GGA-PBE run on La2GeSiO7 in Cm finished: conduction-band effective mass = 0.56 m₀
GGA-PBE run on chalcopyrite AISe finished: average volume per atom = 29.0 Å³/atom [lab value: volume = 27.00 Å³/atom (diffraction)]
PBE+D3(BJ) run on Ag₂ClH₂P in Pm finished: cell length a = 3.749 Å, b-axis length = 4.584 Å, cell length c = 6.214 Å, ρ_calc = 4.513 g/cc, mean distance to the closest neighbouring atom = 1.679 Å, lattice angle β of the conventional cell = 101.7 deg
RPBE+D3 run on GeO₄Si in P2₁, +0.8% uniaxial strain along [001] finished: conduction-band effective mass = 0.64 m₀
MEAM (force field) run on Fe₂Ni in Cmmm finished: average volume per atom = 11.7 Å³/atom
Stillinger-Weber (force field) run on Cd₂HgS₄Zn in P3m1 finished: average volume per atom = 23.5 Å³/atom
GGA-PBE run on Sc2In3BN6 in Cm finished: average volume per atom = 12.9 Å³/atom
GGA-PBEsol run on L21 InNi₂Ti finished: average volume per atom = 13.7 Å³/atom
r2SCAN+D3(BJ)-ATM run on 2H-WSe2 in P63/mmc, -3.6% biaxial strain in the (0001) plane, other dimensions held (remark: without LO-TO splitting) finished: highest optical phonon frequency at Γ = 320 cm-1 [lab value: unstrained WSe2 (P63/mmc): highest zone-centre phonon = 310 cm⁻¹ (resonant Raman scattering)]
GGA-PBEsol run on Au₃InSn₄ in P3̄m1, -1.5% biaxial strain in the (11-20) plane finished: (112̄0) out-of-plane strain = 1.931 %
r²SCAN run on Sn2CGe in P-4m2, at 1.5 GPa finished: ΔV/V0 = -1.779 %
GGA-PBE run on MgNaSb in P4/nmm, -1.2% biaxial strain in the (001) plane finished: lowest zone-center optical phonon frequency (negative if imaginary) = 73.11 cm-1
r2SCAN+D4 run on HInO₂ in Pmn2₁, -3.6% biaxial strain in the (001) plane finished: conduction-band effective mass = 0.27 m₀
PET-OMAD-S+D3(BJ) (machine-learned potential) run on AlAsGa₃P₃ in Cm, +2.4% biaxial strain in the (001) plane finished: strain energy = 8.234 meV atom⁻¹, mean in-plane normal stress in the tension-positive convention = 2.632 GPa
r²SCAN run on S₈Sn₃Zr, free-standing 2D crystal finished: cell length a = 3.670 Å, b-axis length = 12.79 Å, mean distance to the closest neighbouring atom = 2.567 Å, separation of the outermost nuclei along the surface normal = 2.978 Å, shortest Zr nearest-neighbour distance = 2.566 Å, maximum first-shell bond length around zirconium = 2.618 Å
GGA-PBEsol run on Re3N in P-6m2, +3% biaxial strain in the (11-20) plane finished: calculated band-gap energy = 0.00 eV